Calculated properties

[DFT (PBE)] NaMn₂InS₄ in I4̄2m: mean electron mass = 1.75 m_e
[WC] beta-Si₃N₄, at 2 gigapascals: volume = 10.5 Å³/atom; vs experiment: Si3N4 (P63/m) at ambient pressure: volume 10.42 Å³/atom (diffraction)
[DFT (PBE)] In₃AlN₂Sb₂ in Cmm2: density of states within about 0.2 eV of the Fermi level = 0.278 states/eV per atom
[DFT (PBE)] ordered Mg₀.₅Zn₀.₅O in Pmn2₁, +1% (001) biaxial strain: hole mass (harmonic mean over directions) = 0.852 m_e, energy relative to the unstrained cell = 1.426 meV/atom, mean in-plane stress, positive in tension = 1.729 GPa
[WC] WP in P6₃mc: density of states within about 0.2 eV of the Fermi level = 0.661 states/eV per atom, mean Fermi velocity = 4.406 10⁵ m/s
[MACE-MPA-0+D3(BJ) (machine-learned potential)] Sn₂GeSiO₈ in C2 (remark: without LO-TO splitting): top optical phonon = 937 cm-1
[DFT (PBEsol)] NiAuSn₆Bi₂ in C2, -0.75% (010) biaxial strain (remark: doubtful): energy relative to the unstrained cell = 1.092 meV/atom
[GW (G0W0 from PBE)] cubic perovskite CsMgF₃, +1.6% (001) biaxial strain: calculated band gap = 10.34 eV
[DFT-LDA] Hf₅C₂N₃ in I4/mmm, uniaxially strained by -1.2% along [001]: density of states within about 0.2 eV of the Fermi level = 0.229 states/eV per atom
[DFT (PBEsol)] Fe₂CoNi in Cmcm: density of states within about 0.2 eV of the Fermi level = 0.900 states/eV per atom, spin polarisation near the Fermi level = -63.77 %, largest spin moment on one atom = 2.631 μB
[DFT (PBEsol)] W₂MoSi₆ in C2/m, (010) biaxial strain, ε∥ = +1%, ε⊥ = 0: lowest optical phonon at the zone centre (negative if imaginary) = 125.1 cm⁻¹
[revTPSS] TiTaNbC3 in P-3m1, P-3m1 order with 33% unlike pairs: density of states within about 0.4 eV of the Fermi level = 0.309 states/eV per atom
[r2SCAN meta-GGA] WSiC2 in P-4m2: volume = 11.8 Å³/atom
[DFT-LDA] Ta₂Nb₄AsP₅ in Imm2 (remark: doubtful: it includes the strain energy of another functional's geometry): energy of formation = -1.00 eV/atom
[DFT (PBE)] HfTi7Si7Ge in Pm, at 1.5 GPa: volume = 15.3 Å³/atom
[DFT (PBE)] Mg3ZnO4 in R-3m, +1% uniaxial strain along [11-20]: lowest optical phonon at the zone centre (negative if imaginary) = 108.5 cm⁻¹
[DFT (PBE)] PdCr2RuP4 in P-3m1, +2.4% biaxial strain in the (0001) plane: strain normal to the (0001) plane = -2.094 %
[DFT-LDA] Sn3PbSe2Te2 in I4/mmm, +3% biaxial strain in the (001) plane, other dimensions held: longest distance from Se to its first shell of neighbours = 3.140 Å
[r2SCAN meta-GGA] pyrochlore La₂Ti₂O₇ in Fd3̄m, (001) biaxial strain, ε∥ = +2%, ε⊥ = 0: lowest optical phonon at the zone centre (negative if imaginary) = -191.5 cm⁻¹
[DFT (PBE)] TaCo₄Al in P3̄m1, ferromagnetic order: net moment = 0.31 μB/atom
[DFT (PBEsol)] w-BN, -0.75% (0001) biaxial strain (remark: without LO-TO splitting): top optical phonon = 1127 cm-1; vs experiment: unstrained BN (hexagonal, P63/mmc): highest zone-centre phonon 1370 cm⁻¹ (Lorentz oscillator parameters from literature infrared data)
[r2SCAN meta-GGA] HfVO₄ in P2₁ (remark: doubtful: it includes the strain energy of another functional's geometry): energy of formation = -3.20 eV/atom
[HSE06@PBE] AlNbAs₂Br₂, free-standing 2D crystal, biaxially strained in plane by -0.8%: calculated smallest direct gap = 1.347 eV
[DFT (PBE)] BSb, sheet, +1% biaxial strain in its plane: energy relative to the unstrained cell = 4.526 meV/atom, mean in-plane stress, positive in tension = 1.167 N/m
[DFT (PBEsol)] lanarkite-type Pb₂MoO₅: energy of formation = -1.70 eV/atom; vs experiment: formation enthalpy -1274 kJ/mol (298.15 K, solution calorimetry)
[DFT (PBE)] ordered In₀.₅Al₀.₅N in Cm, uniaxially strained by +2.4% along [010]: mean electron mass = 0.15 m_e
[CHGNet 0.3.0 (machine-learned potential)] zincblende AlAs in F4̄3m, +1% (001) biaxial strain: energy relative to the unstrained cell = 0.430 meV/atom, mean in-plane stress, positive in tension = 0.460 GPa
[DFT-LDA] Lu2AuAlSe5 in P3m1 (remark: doubtful: it includes the strain energy of another functional's geometry): energy of formation = -1.03 eV/atom
[SCAN] PtNiGe₂ in P2₁/m, -0.5% (001) biaxial strain: density of states within about 0.2 eV of the Fermi level = 0.348 states/eV per atom
[HSE06@PBE] InGa₂Al₂N₅ in Cm: calculated band gap = 2.86 eV
[CHGNet 0.3.0 (machine-learned potential)] Pb₂ZrTiO₆ in P4mm, -1.2% (100) biaxial strain: energy relative to the unstrained cell = 1.822 meV/atom, mean in-plane stress, positive in tension = -1.696 GPa
[DFT (PBE)] B2 TiAl in Pm3̄m (remark: doubtful: it includes the strain energy of another functional's geometry): energy relative to the P3m1 structure = -163.7 meV/atom